| Compound | Space group | Theory | Volume [Å³/atom] | observed |
|---|---|---|---|---|
| Ru<sub>3</sub>Rh | Pmm2, No. 25 | MACE-MPA-0 (machine-learned potential) | 13.9 | - |
| MgCd2Hg2Te5 | I-4m2 | AM05 | 34.7 | - |
| CaZnF4 | I41/a | PBEsol | 12.6 | volume = 13.00 Å³/atom (diffraction) |
| GaAl2As3 | Pmn21 | PET-OMat-S (machine-learned potential) | 23.6 | - |